crystal & symmetry & case & observed & functional & result \\
\hline
Hf5Zr3N8 & P2/m & carbon-for-nitrogen substitution (site 1 of 4), 6.25% C-doped & - & DFT (r2SCAN) & a-axis lattice constant 5.589 angstrom; cell parameter along the b axis 3.212 angstrom; length of lattice vector c 10.66 angstrom; ⟨d_NN⟩ (dopant site, 6-fold coordination) 2.257 angstrom; atomic volume change ΔΩ/Ω_0 0.535 % \\
TiGa2F8 & C2/m & - & - & DFT (r2SCAN) & a-axis lattice constant 8.353 angstrom; cell parameter along the b axis 6.839 angstrom; length of lattice vector c 5.114 angstrom \\
Pt5ZnAs & P4/mmm & phosphorus-for-arsenic substitution, 1 of 4 replaced & - & DFT (r2SCAN) & a-axis lattice constant 3.919 angstrom; length of lattice vector c 7.063 angstrom; ⟨d_NN⟩ (dopant site, 8-fold coordination) 2.455 angstrom; atomic volume change ΔΩ/Ω_0 -1.077 % \\
TiW2Mn & P4/nmm & - & - & DFT (r2SCAN) & a-axis lattice constant 4.344 angstrom; length of lattice vector c 6.181 angstrom \\
Ba3Au4Cu2 & C2/m & - & - & DFT (r2SCAN) & a-axis lattice constant 11.86 angstrom; cell parameter along the b axis 4.645 angstrom; length of lattice vector c 9.181 angstrom \\
AgC2O2 & P21/c & phosphorus-for-carbon substitution (site 2 of 2), 6.25% P-doped & - & DFT (PBEsol) & a-axis lattice constant 3.430 angstrom; cell parameter along the b axis 8.091 angstrom; length of lattice vector c 9.819 angstrom; average distance from the dopant atom to the nearest neighboring atom 1.557 angstrom; atomic volume change ΔΩ/Ω_0 3.178 % \\
KThCuS3 & Cmcm & - & a = 4.076, b = 13.846, c = 10.528 Å (single crystal, single-crystal X-ray diffraction, on the paper's own axes) & DFT (PBEsol) & a-axis lattice constant 4.031 angstrom; cell parameter along the b axis 13.81 angstrom; length of lattice vector c 10.46 angstrom \\
HfPtAl & P31m & - & - & DFT (r2SCAN) & a-axis lattice constant 7.028 angstrom; length of lattice vector c 3.666 angstrom \\
Ca6SnO8 & Fm-3m & hydrogen-for-oxygen substitution (6-fold site), 1 of 16 replaced & - & DFT (r2SCAN) & a-axis lattice constant 9.594 angstrom; ⟨d_NN⟩ (dopant site, 6-fold coordination) 2.477 angstrom; atomic volume change ΔΩ/Ω_0 1.432 % \\
B1 CdS & - & tin-for-sulfur substitution, 1 of 16 replaced & - & DFT (PBEsol) & a-axis lattice constant 5.441 angstrom; ⟨d_NN⟩ (dopant site, 6-fold coordination) 2.856 angstrom; atomic volume change ΔΩ/Ω_0 2.487 % \\
Ba3PAs & Cmmm & germanium-for-arsenic substitution (4-fold site), 1 of 6 replaced & - & DFT (r2SCAN) & a-axis lattice constant 10.81 angstrom; cell parameter along the b axis 15.96 angstrom; length of lattice vector c 4.542 angstrom; ⟨d_NN⟩ (dopant site, 4-fold coordination) 3.303 angstrom; atomic volume change ΔΩ/Ω_0 0.361 % \\
Mo2S2SeTe & Pm & - & - & r2SCAN+D3(BJ) & a-axis lattice constant 5.675 angstrom; cell parameter along the b axis 3.295 angstrom; length of lattice vector c 6.907 angstrom; density ρ 6.238 g/cm3; avg. NN distance r_NN 2.471 angstrom; mean interatomic distance between molybdenum and its 6 nearest neighbouring atoms 2.513 angstrom \\
Mg15BeC32 & Immm & - & - & hybrid DFT (HSE06) & a-axis lattice constant 9.903 angstrom; cell parameter along the b axis 10.95 angstrom; length of lattice vector c 11.12 angstrom \\
Ca3FeN3 & Cmcm & - & - & DFT (PBEsol) & a-axis lattice constant 8.331 angstrom; cell parameter along the b axis 9.941 angstrom; length of lattice vector c 4.955 angstrom; density ρ 3.531 g/cm3; avg. NN distance r_NN 2.014 angstrom; closest atom–atom distance 1.759 angstrom \\
Ag2Te2Se & P-1 & chlorine-for-tellurium substitution, 1 of 14 replaced & - & DFT (PBEsol) & a-axis lattice constant 3.977 angstrom; cell parameter along the b axis 4.271 angstrom; length of lattice vector c 8.815 angstrom; ⟨d_NN⟩ (dopant site, 4-fold coordination) 2.791 angstrom; atomic volume change ΔΩ/Ω_0 -0.628 % \\
Fe5Al & P4/mmm & zinc-for-aluminum substitution, 1 of 4 replaced & - & DFT (PBEsol) & a-axis lattice constant 2.821 angstrom; length of lattice vector c 8.397 angstrom; ⟨d_NN⟩ (dopant site, 14-fold coordination) 2.636 angstrom; atomic volume change ΔΩ/Ω_0 0.527 % \\
CdHgZn2Te4 & Pmm2 & - & - & DFT (r2SCAN) & a-axis lattice constant 4.471 angstrom; cell parameter along the b axis 8.926 angstrom; length of lattice vector c 6.377 angstrom \\
Mn2Ni3Si & P63/mmc & In substituting for Si, 1 in 6 & - & DFT (PBEsol) & a-axis lattice constant 4.716 angstrom; length of lattice vector c 7.382 angstrom; ⟨d_NN⟩ (dopant site, 6-fold coordination) 2.476 angstrom; atomic volume change ΔΩ/Ω_0 2.510 % \\
Ag7Cu2 & P-3m1 & - & - & DFT (r2SCAN) & a-axis lattice constant 2.862 angstrom; length of lattice vector c 20.42 angstrom; density ρ 10.12 g/cm3; avg. NN distance r_NN 2.737 angstrom; closest atom–atom distance 2.471 angstrom \\
TiSnS2Se2 & P-3m1 & - & - & r2SCAN+D3(BJ) & a-axis lattice constant 3.639 angstrom; length of lattice vector c 11.90 angstrom \\
Na2LiTlCl6 & R3 & - & - & hybrid DFT (HSE06) & a-axis lattice constant 6.707 angstrom; length of lattice vector c 20.33 angstrom \\
rock-salt ScS & Fm-3m & indium-for-scandium substitution, 1 of 27 replaced & - & DFT (r2SCAN) & a-axis lattice constant 5.237 angstrom; ⟨d_NN⟩ (dopant site, 6-fold coordination) 2.753 angstrom; atomic volume change ΔΩ/Ω_0 1.682 % \\
SrB2F8 & C2/m & aluminum-for-boron substitution, 1 of 8 replaced & - & DFT (r2SCAN) & a-axis lattice constant 11.92 angstrom; cell parameter along the b axis 4.960 angstrom; length of lattice vector c 4.687 angstrom; ⟨d_NN⟩ (dopant site, 4-fold coordination) 1.675 angstrom; atomic volume change ΔΩ/Ω_0 3.245 % \\
SrNi2Zn3 & P6/mmm & Pd substituting for Ni, 1 in 12 & - & DFT (r2SCAN) & a-axis lattice constant 5.430 angstrom; length of lattice vector c 3.889 angstrom; ⟨d_NN⟩ (dopant site, 6-fold coordination) 2.566 angstrom; atomic volume change ΔΩ/Ω_0 1.092 % \\